delafossite ScCuO2 (R-3m) by hybrid DFT (HSE06) -> volume 12.8 Å³/atom; vs observed: volume = 12.75 Å³/atom (diffraction)